How well do first-principles methods describe CaB12H12 (C2/c)?

Volume
- calculated, r²SCAN: 9.24 Å³/atom
- lab: 9.31 Å³/atom (293 K, diffraction)